First-principles data

Within MS2, TiSrSi2 (space group Pmc21, no. 26) is found to have a calculated bandgap of 0.00 eV.

Al3Pt (space group R-3m, no. 166) (on the lattice of NiAl3) was studied in DFT-r2SCAN, where its calculated bandgap equals 0.00 eV.

Sr3Ru2S7 (space group C2/m) (at 1 GPa) was studied in r2SCAN+rVV10, where its calculated bandgap equals 0.00 eV.

Within PBE0@PBE, GaAlB2N4 (space group Pmm2) is found to have a calculated bandgap of 4.42 eV.

CaMoO3 (space group Cmcm) was studied in revPBE, where its calculated bandgap equals 0.00 eV.

Within DFT-r2SCAN, AlMoTi2C2 (space group P63mc, no. 186) (-3% biaxial strain in the (11-20) plane) is found to have a calculated bandgap of 0.00 eV.

Within DFT-HSE06, HfSrO3 (space group Pm-3m, no. 221) (at 20 GPa) is found to have a calculated bandgap of 5.49 eV. Experiment gives HfSrO3 (cubic perovskite, Pm-3m) at ambient pressure a band gap of 6.1 eV.

Within DFT (LDA), CuY2O4 (space group I4/mmm, no. 139) (on the lattice of Y2AgO4) is found to have a calculated bandgap of 0.00 eV.

Li2S (space group P63/mmc, no. 194) was studied in DFT-PBE, where its calculated bandgap equals 3.63 eV.

Within PW91, RhCu3 (space group R-3m, no. 166) (on the lattice of Ru3Rh) is found to have a calculated bandgap of 0.00 eV.

Within DFT-HSE06, ordered Al0.75In0.25N (space group P-43m, no. 215) is found to have a calculated bandgap of 3.61 eV.

Within HSE06@PBE, CsCNS (space group Pnma, no. 62) (+1% biaxial strain in the (001) plane, other dimensions held) is found to have a calculated bandgap of 5.41 eV.

Within DFT-PBE, MnFe2Ni9 (space group Cmmm) (+3% biaxial strain in the (100) plane, other dimensions held) is found to have a calculated bandgap of 0.00 eV.

wurtzite SiC (+2.4% biaxial strain in the (10-10) plane, other dimensions held) was studied in DFT-PBEsol, where its calculated bandgap equals 2.03 eV. In the lab, unstrained SiC (2H, P63mc) shows a band gap of 3.2 eV.

Within r2SCAN0, TiCe3O8 (space group P4/mmm, no. 123) is found to have a calculated bandgap of 3.50 eV.

Within r2SCAN+rVV10, ilmenite-type MgSiO3 (+1% uniaxial strain along [0001]) is found to have a calculated bandgap of 7.06 eV. When unstrained MgSiO3 (enstatite, Pbca) is measured, the band gap is 8.8 eV (300 K, normal-incidence specular reflectance).

Within DFT-r2SCAN, ordered Sn0.4Si0.6 (space group C2/m, no. 12) is found to have a calculated bandgap of 0.42 eV.

Mo2WC3 (space group P-6m2, no. 187) was studied in DFT-PBEsol, where its calculated bandgap equals 0.00 eV.

Within HSE06@PBE, MgCdS2 (space group R-3m) is found to have a calculated bandgap of 2.33 eV.

Within B3PW91, ZrSSe (space group P3m1) is found to have a calculated bandgap of 1.48 eV. In experiments on ZrSSe (alloy, P-3m1), the band gap is 1.32 eV (optical absorption).

MoCd2C2 (space group Imm2, no. 44) was studied in WC, where its calculated bandgap equals 0.00 eV.

Within DFT-PBE, PbCdSSe (space group Pmm2) (on the lattice of PbZnSSe) is found to have a calculated bandgap of 0.00 eV.

Within RPBE, ZnSiO3 (space group C2/m, no. 12) is found to have a calculated bandgap of 2.88 eV.

Within GFN1-xTB (tight binding), B2NP (space group Pmm2, no. 25) (remark: doubtful) is found to have a calculated bandgap of 0.87 eV.

Al3Ga2InN6 (space group P3m1, no. 156) was studied in RPBE, where its calculated bandgap equals 1.36 eV.

Within HSEsol, Li3SbNi2O6 (space group C2/c) is found to have a calculated bandgap of 2.48 eV.

Within DFT-r2SCAN, TaHfSiO6 (space group Imm2, no. 44) (on the lattice of HfTaTiO6) is found to have a calculated bandgap of 0.00 eV.

Within GW (G0W0 from PBE), Li2BiNbO6 (space group R-3) is found to have a calculated bandgap of 2.23 eV.

Within LAK, alpha2-GaTi3 is found to have a calculated bandgap of 0.00 eV.

zinc blende CdS (space group F-43m, no. 216) was studied in DFT-HSE06, where its calculated bandgap equals 2.16 eV. In experiments on CdS (F-43m), the band gap is 2.4 eV (sphalerite).

Within SCAN, TiHfCSi (space group R3m, no. 160) (+3% biaxial strain in the (0001) plane) is found to have a calculated bandgap of 0.00 eV.

Within DFT (LDA), ordered Ga0.5Al0.5As (space group P3m1, no. 156) is found to have a calculated bandgap of 0.58 eV.